Computed values

NiZrF6 (Fm-3m)
functional: PBE+U
Voigt–Reuss–Hill shear modulus: 34.43 GPa
Young's modulus E in the Hill approximation: 90.25 GPa
elastic stiffness c11: 188.8 GPa
elastic stiffness c12: 24.81 GPa
elastic stiffness c44: 17.52 GPa
max. atomic spin moment m<sub>s</sub>: 1.820 Bohr magnetons

cubic barium tin oxide (Pm-3m), started as Pmmm
functional: rigid-ion Morse (force field)
Voigt–Reuss–Hill shear modulus: 92.23 GPa
Young's modulus E in the Hill approximation: 230.7 GPa
elastic stiffness c11: 267.3 GPa
elastic stiffness c12: 97.52 GPa
elastic stiffness c44: 97.49 GPa
energy per atom referenced to the Pm-3m structure: 0.00 meV atom⁻¹
observed: shear modulus = 99.9 GPa (polycrystal, 95% dense, ultrasonic pulse-echo), Young's modulus = 244 GPa (cubic, ceramic)

double perovskite Ba<sub>2</sub>ScNbO<sub>6</sub>
functional: PBE
Voigt–Reuss–Hill shear modulus: 91.89 GPa
Young's modulus E in the Hill approximation: 226.9 GPa
VRH Poisson's ratio: 0.235
aggregate compressional wave velocity V<sub>P</sub>: 6.706 km s⁻¹
v<sub>t</sub> (polycrystal): 3.947 km s⁻¹

Sc4GaN5 (R-3m)
functional: PET-OMAD-S (machine-learned potential)
Voigt–Reuss–Hill shear modulus: 119.9 GPa
Young's modulus E in the Hill approximation: 298.1 GPa
elastic stiffness c11: 390.7 GPa
elastic stiffness c12: 105.6 GPa
elastic stiffness c13: 86.15 GPa
elastic stiffness c33: 401.5 GPa

cubic caesium cadmium chloride
functional: SevenNet-0 (machine-learned potential)
Voigt–Reuss–Hill shear modulus: 12.12 GPa
Young's modulus E in the Hill approximation: 32.19 GPa
elastic stiffness c11: 51.28 GPa
elastic stiffness c12: 21.09 GPa
elastic stiffness c44: 10.46 GPa
VRH Poisson's ratio: 0.328

AlSc4N5 (I4/m)
functional: PBEsol
Voigt–Reuss–Hill shear modulus: 161.0 GPa
Young's modulus E in the Hill approximation: 387.5 GPa
elastic stiffness c11: 421.7 GPa
elastic stiffness c12: 120.0 GPa
elastic stiffness c13: 116.6 GPa

trigonal Mg<sub>3</sub>SeTe<sub>2</sub> (P3m1)
functional: PET-OMAD-S+D3(BJ) (machine-learned potential)
Voigt–Reuss–Hill shear modulus: 9.66 GPa
Young's modulus E in the Hill approximation: 26.84 GPa
elastic stiffness c11: 54.98 GPa
elastic stiffness c12: 37.09 GPa
elastic stiffness c13: 30.92 GPa
elastic stiffness c33: 58.27 GPa

orthorhombic hafnium tungsten silicide HfW<sub>2</sub>Si<sub>6</sub> (C222)
functional: PET-OMAD-S (machine-learned potential)
Voigt–Reuss–Hill shear modulus: 124.2 GPa
Young's modulus E in the Hill approximation: 304.8 GPa
VRH Poisson's ratio: 0.227
aggregate compressional wave velocity V<sub>P</sub>: 6.119 km s⁻¹
v<sub>t</sub> (polycrystal): 3.638 km s⁻¹
elastic-constant Debye temperature T<sub>D</sub>: 497.0 K

trigonal In<sub>4</sub>GaAs<sub>3</sub>N<sub>8</sub> (P3m1)
functional: PET-OMAD-S (machine-learned potential)
Voigt–Reuss–Hill shear modulus: 25.57 GPa
Young's modulus E in the Hill approximation: 71.77 GPa
elastic stiffness c11: 169.0 GPa
elastic stiffness c12: 144.4 GPa
elastic stiffness c13: 74.51 GPa
elastic stiffness c33: 194.5 GPa

orthorhombic lutetium niobate (Cmmm)
functional: SevenNet-l3i5 (machine-learned potential)
Voigt–Reuss–Hill shear modulus: 76.67 GPa
Young's modulus E in the Hill approximation: 201.3 GPa

trigonal CSi<sub>2</sub> (P-3m1)
functional: PET-MAD-S 1.6 (machine-learned potential)
Voigt–Reuss–Hill shear modulus: 71.85 GPa
Young's modulus E in the Hill approximation: 182.6 GPa
elastic stiffness c11: 210.6 GPa
elastic stiffness c12: 37.69 GPa
elastic stiffness c13: 110.8 GPa
elastic stiffness c33: 335.5 GPa

trigonal ordered CdS<sub>0.25</sub>Se<sub>0.25</sub>Te<sub>0.5</sub> (P3m1)
functional: PBE
Voigt–Reuss–Hill shear modulus: 13.81 GPa
Young's modulus E in the Hill approximation: 37.21 GPa
elastic stiffness c11: 59.87 GPa
elastic stiffness c12: 32.70 GPa
elastic stiffness c13: 28.01 GPa
elastic stiffness c33: 69.07 GPa

rhombohedral indium gallium sulfide InGaS<sub>3</sub> (R32)
functional: MACE-MPA-0 (machine-learned potential)
Voigt–Reuss–Hill shear modulus: 21.19 GPa
Young's modulus E in the Hill approximation: 58.41 GPa
elastic stiffness c11: 121.6 GPa
elastic stiffness c12: 77.72 GPa
elastic stiffness c13: 49.62 GPa
elastic stiffness c33: 124.4 GPa

tetragonal ordered In<sub>0.25</sub>Sc<sub>0.25</sub>Al<sub>0.5</sub>N (P-42m)
functional: PBEsol
Voigt–Reuss–Hill shear modulus: 68.77 GPa
Young's modulus E in the Hill approximation: 181.5 GPa
elastic stiffness c11: 213.9 GPa
elastic stiffness c12: 140.2 GPa
elastic stiffness c13: 140.6 GPa

tetragonal barium copper tungsten selenide Ba<sub>2</sub>CuWSe<sub>6</sub> (I4/m)
functional: PET-OMat-S (machine-learned potential)
Voigt–Reuss–Hill shear modulus: 11.90 GPa
Young's modulus E in the Hill approximation: 32.82 GPa
elastic stiffness c11: 103.7 GPa
elastic stiffness c12: 37.13 GPa
elastic stiffness c13: 28.47 GPa
elastic stiffness c33: 47.23 GPa

cubic cesium strontium bromide (Pm-3m), on the lattice of CsCaBr3
functional: PBE
Voigt–Reuss–Hill shear modulus: 10.91 GPa
Young's modulus E in the Hill approximation: 29.16 GPa
elastic stiffness c11: 67.98 GPa
elastic stiffness c12: 10.45 GPa
elastic stiffness c44: 4.92 GPa

tetragonal magnesium cobalt oxide MgCo<sub>4</sub>O<sub>5</sub> (I-4m2)
functional: PET-OMat-S (machine-learned potential)
Voigt–Reuss–Hill shear modulus: 36.24 GPa
Young's modulus E in the Hill approximation: 98.97 GPa
elastic stiffness c11: 188.2 GPa
elastic stiffness c12: 69.16 GPa
elastic stiffness c13: 111.8 GPa
elastic stiffness c33: 141.3 GPa

rock-salt InN (Fm-3m)
functional: PBE
Voigt–Reuss–Hill shear modulus: 95.93 GPa
Young's modulus E in the Hill approximation: 240.3 GPa
elastic stiffness c11: 254.0 GPa
elastic stiffness c12: 115.5 GPa
elastic stiffness c44: 119.3 GPa

L12 MnZn3 (Pm-3m), on the lattice of TiZn3
functional: SevenNet-l3i5 (machine-learned potential)
Voigt–Reuss–Hill shear modulus: 16.57 GPa
Young's modulus E in the Hill approximation: 45.28 GPa
elastic stiffness c11: 68.84 GPa
elastic stiffness c12: 50.08 GPa
elastic stiffness c44: 24.26 GPa
VRH Poisson's ratio: 0.366

rhombohedral MnFe<sub>3</sub> intermetallic (R-3m)
functional: MEAM (force field)
Voigt–Reuss–Hill shear modulus: 80.08 GPa
Young's modulus E in the Hill approximation: 206.8 GPa
elastic stiffness c11: 296.2 GPa
elastic stiffness c12: 109.2 GPa
elastic stiffness c13: 88.06 GPa
elastic stiffness c33: 322.6 GPa

monoclinic Bi<sub>5</sub>Sb<sub>3</sub>Te<sub>12</sub> (Pm)
functional: GFN1-xTB (tight binding)
remark: doubtful: it relaxed to a cell whose proportions differ from the given one's by over 8%
Voigt–Reuss–Hill shear modulus: 28.61 GPa
Young's modulus E in the Hill approximation: 73.87 GPa
VRH Poisson's ratio: 0.291
aggregate compressional wave velocity V<sub>P</sub>: 3.335 km s⁻¹
v<sub>t</sub> (polycrystal): 1.810 km s⁻¹
elastic-constant Debye temperature T<sub>D</sub>: 198.1 K

tetragonal ordered Cd<sub>0.5</sub>Hg<sub>0.5</sub>BrI (P-4m2)
functional: PBE+D3(BJ)
Voigt–Reuss–Hill shear modulus: 4.95 GPa
Young's modulus E in the Hill approximation: 13.33 GPa
elastic stiffness c11: 31.54 GPa
elastic stiffness c12: 5.21 GPa
elastic stiffness c13: 11.56 GPa

trigonal Ag<sub>3</sub>IBr<sub>2</sub> (P-3m1)
functional: PBE
Voigt–Reuss–Hill shear modulus: 9.00 GPa
Young's modulus E in the Hill approximation: 24.98 GPa
elastic stiffness c11: 49.62 GPa
elastic stiffness c12: 31.56 GPa
elastic stiffness c13: 31.16 GPa

tetragonal NiCuAl<sub>2</sub> intermetallic (P4/mmm)
functional: SevenNet-0 (machine-learned potential)
remark: doubtful: it relaxed to a cell whose proportions differ from the given one's by over 8%
Voigt–Reuss–Hill shear modulus: 26.33 GPa
Young's modulus E in the Hill approximation: 73.01 GPa
elastic stiffness c11: 163.9 GPa
elastic stiffness c12: 120.3 GPa
elastic stiffness c13: 96.35 GPa
elastic stiffness c33: 97.14 GPa

monoclinic Ge<sub>11</sub>Si (Cm)
functional: PET-OMat-S (machine-learned potential)
Voigt–Reuss–Hill shear modulus: 43.82 GPa
Young's modulus E in the Hill approximation: 104.9 GPa

Ga4AsN3 (P-43m)
functional: vdW-DF-cx
Voigt–Reuss–Hill shear modulus: 66.44 GPa
Young's modulus E in the Hill approximation: 168.0 GPa
elastic stiffness c11: 176.5 GPa
elastic stiffness c12: 90.02 GPa
elastic stiffness c44: 88.63 GPa

rhombohedral scandium lead tin oxide Sc<sub>2</sub>PbSnO<sub>6</sub> (R3)
functional: MACE-MPA-0 (machine-learned potential)
Voigt–Reuss–Hill shear modulus: 54.87 GPa
Young's modulus E in the Hill approximation: 145.4 GPa
elastic stiffness c11: 237.1 GPa
elastic stiffness c12: 121.0 GPa
elastic stiffness c13: 89.78 GPa
elastic stiffness c33: 185.6 GPa

cubic yttrium hexaboride (Pm-3m)
functional: PBEsol
remark: doubtful
Voigt–Reuss–Hill shear modulus: 80.44 GPa
elastic stiffness c44: 34.50 GPa
VRH Poisson's ratio: 0.303
aggregate compressional wave velocity V<sub>P</sub>: 8.690 km s⁻¹
v<sub>t</sub> (polycrystal): 4.618 km s⁻¹
elastic-constant Debye temperature T<sub>D</sub>: 721.1 K
observed: Debye temperature = 706 K (CaB6-type cubic, single crystal, calorimetric, low-temperature specific heat)

orthorhombic NbW<sub>5</sub> intermetallic (Cmmm)
functional: PET-OMAD-S (machine-learned potential)
Voigt–Reuss–Hill shear modulus: 106.1 GPa
Young's modulus E in the Hill approximation: 281.3 GPa

trigonal W<sub>3</sub>CrFe<sub>8</sub> intermetallic (P3m1)
functional: SevenNet-0 (machine-learned potential)
Voigt–Reuss–Hill shear modulus: 81.12 GPa
Young's modulus E in the Hill approximation: 220.3 GPa
elastic stiffness c11: 397.0 GPa
elastic stiffness c12: 205.9 GPa
elastic stiffness c13: 188.5 GPa
elastic stiffness c33: 364.8 GPa

Sc5Al2N7 (R-3m)
functional: PET-OMat-S (machine-learned potential)
Voigt–Reuss–Hill shear modulus: 146.3 GPa
Young's modulus E in the Hill approximation: 353.6 GPa
elastic stiffness c11: 407.8 GPa
elastic stiffness c12: 113.6 GPa
elastic stiffness c13: 80.91 GPa
elastic stiffness c33: 454.9 GPa

orthorhombic potassium copper silver iodide KCuAgI<sub>3</sub> (Pmm2)
functional: PET-MAD-S 1.6 (machine-learned potential)
Voigt–Reuss–Hill shear modulus: 7.30 GPa
Young's modulus E in the Hill approximation: 19.90 GPa